First-principles data

hybrid DFT (HSE06) predicts that LiAsO3 (C2/c) has a magnetic moment of 0.00 μB per atom.
DFT (PBE) gives MnCo2 (I4/mmm) a magnetic moment of 0.70 μB per atom.
r²SCAN+U gives MnV2O5 (C2/c) a formation energy from the elements of -2.38 eV atom⁻¹.
DFT (PBE) gives KNaS (Pnma) a density ρ of 2.03 g/cm³, an energy relative to the most stable decomposition products of -11 meV per atom and an E_coh of 2.76 eV atom⁻¹.
hybrid DFT (HSE06) predicts that Cs2ThF6 (P-3) has a formation energy from the elements of -3.67 eV atom⁻¹.
DFT (r2SCAN) gives Cr2TaNbO8 (Imm2) a density ρ of 6.44 g/cm³, an energy relative to the most stable decomposition products of 4 meV per atom and an E_coh of 6.44 eV atom⁻¹.
DFT (r2SCAN) gives Ta3As2Te2 (R3m) a cell volume per atom of 21.9 Å³/atom.
r²SCAN+U+rVV10 gives Rb2MnCl5 (P4/mmm) a cell volume per atom of 29.5 Å³/atom.
r²SCAN+rVV10 predicts that K2TeSe3 (P-3) has a density ρ of 3.65 g/cm³, an energy relative to the most stable decomposition products of 33 meV per atom and an E_coh of 2.87 eV atom⁻¹.
r²SCAN+U predicts that double perovskite Sr2NiReO6 has a density ρ of 7.03 g/cm³, an energy relative to the most stable decomposition products of 8 meV per atom and a D(E_F) of 0.40 per eV per atom.
DFT (r2SCAN) predicts that Ba4Mo13O14N7 (P4/mmm) has a bulk modulus K of 231 GPa.
DFT (r2SCAN) predicts that Li2Ca (P4/mmm) has a cell volume per atom of 28.9 Å³/atom. Experimentally, Li2Ca (Fd-3m) has a volume of 28.94 Å³/atom (diffraction).
HSEsol gives aluminium selenide (Al2Se3) (Cc) a formation energy from the elements of -0.98 eV atom⁻¹. Measurements on Al2Se3 (phase not stated) find a formation enthalpy of -135 kcal/mol (298 K).
DFT (PBEsol) gives CdVI4 (Cm) a formation energy from the elements of -0.46 eV atom⁻¹.
DFT (r2SCAN) predicts that Ir4Si5 (P21/m) has a cell volume per atom of 14.5 Å³/atom.
DFT (r2SCAN) gives SrPbBr4 (P-1) an ε_elec from r2SCAN of 4.01.